{"compound": "CdSe", "space_group": "I432", "system": "(510) surface", "method": "r2SCAN+rVV10", "remark": "perhaps lowered by a distortion", "surface energy σ [J/m²]": 0.19}
{"compound": "SiS2", "space_group": "P21/c", "experiment": "SiS2 (I-42d): volume = 21.34 Å³/atom (diffraction)", "method": "r2SCAN+rVV10", "average volume per atom [Å3/atom]": 22.9}
{"compound": "cubic SnMn22B6", "space_group": "Fm-3m", "system": "(111) facet", "method": "r2SCAN", "surface energy σ [J/m²]": 1.78}
{"compound": "rhombohedral TcWLi2O6", "space_group": "R3", "method": "r2SCAN+U", "E_form [eV/atom]": -2.10}
{"compound": "Be15Al4O21", "space_group": "Cm", "method": "HSE06", "average volume per atom [Å3/atom]": 7.4}
{"compound": "MgZrSe3", "space_group": "R3c", "method": "r2SCAN+rVV10", "magnetic moment [μB per atom]": 0.00}
{"compound": "monoclinic Ti2Zn3N4", "space_group": "P21/c", "method": "r2SCAN", "E_form [eV/atom]": -0.90}
{"compound": "Hf4Nb2Fe7", "space_group": "R-3m", "method": "r2SCAN", "mass per unit volume [g/cm³]": 10.78, "formation energy ΔEcp relative to the most competing phases [meV/atom]": 61, "cohesion energy [eV/atom]": 5.61, "Fermi-level density of states [per eV per atom]": 0.56}
{"compound": "hexagonal IrCo", "space_group": "P-6m2", "method": "r2SCAN", "mass per unit volume [g/cm³]": 16.17, "formation energy ΔEcp relative to the most competing phases [meV/atom]": 11, "cohesion energy [eV/atom]": 5.91, "Fermi-level density of states [per eV per atom]": 0.72}
{"compound": "CaCu3O4", "space_group": "Pm-3n", "method": "LDA+U, by the generalised Bloch theorem", "spin-spiral stabilisation energy relative to the most stable collinear order (generalised Bloch theorem) [meV per magnetic atom]": 0.0}
{"compound": "rhombohedral B", "space_group": "R32", "system": "spin-unpolarized", "experiment": "B (R-3m): volume = 7.32 Å³/atom (diffraction)", "method": "r2SCAN", "average volume per atom [Å3/atom]": 7.5}
{"compound": "monoclinic Mn3Br8", "space_group": "C2/c", "method": "r2SCAN+U+rVV10", "mass per unit volume [g/cm³]": 4.43, "formation energy ΔEcp relative to the most competing phases [meV/atom]": 64, "Fermi-level density of states [per eV per atom]": 0.41}